r2SCAN meta-GGA run on geikielite (MgTiO3), -3.6% [1-100] uniaxial strain (remark: without LO-TO splitting) finished: top zone-centre optical mode = 734 cm^-1; vs experimental value: unstrained MgTiO3 (R-3): highest zone-centre phonon 714 cm⁻¹ (powder, 293 K, Raman spectroscopy)
PET-OMAD-S+D3(BJ) (machine-learned potential) run on SnHfSi2O8 [P2/m, #10] (remark: without LO-TO splitting) finished: top zone-centre optical mode = 912 cm^-1
r2SCAN meta-GGA run on InGa4P3Sb2 [R3m], on the lattice of InGa4As3Sb2 (remark: without LO-TO splitting) finished: top zone-centre optical mode = 335 cm^-1
SevenNet-0 (machine-learned potential) run on CoGe2Al6 [P-62m, #189] (remark: without LO-TO splitting) finished: top zone-centre optical mode = 293 cm^-1
HSE06+D3 run on SiF4 [I-43m, #217], 6 GPa (remark: without LO-TO splitting) finished: top zone-centre optical mode = 992 cm^-1
HSE06+D3(BJ) run on TeSe3O8 [Ama2], -3% uniaxial strain along [010], other dimensions held (remark: without LO-TO splitting) finished: top zone-centre optical mode = 940 cm^-1
DFT (PBEsol) run on Hg3Cd5S8 [R3m, #160] (remark: without LO-TO splitting) finished: top zone-centre optical mode = 292 cm^-1
DFT (PBEsol) run on Zn2SiO4 [I-42m, #121], 6 GPa (remark: without LO-TO splitting) finished: top zone-centre optical mode = 926 cm^-1
HSE06 hybrid DFT run on chalcopyrite CdGeP2 [I-42d], -1.5% uniaxial strain along [001] (remark: without LO-TO splitting) finished: top zone-centre optical mode = 397 cm^-1
r2SCAN meta-GGA run on CsYHgBr6 [P312, #149], 1 GPa (remark: without LO-TO splitting) finished: top zone-centre optical mode = 202 cm^-1
rVV10 run on InGa3Te3S [P3m1], +2% biaxial strain in the (0001) plane, other dimensions held (remark: without LO-TO splitting) finished: top zone-centre optical mode = 260 cm^-1
CAM-B3LYP+SOC run on K2InCl5 [C2] (remark: without LO-TO splitting) finished: top zone-centre optical mode = 299 cm^-1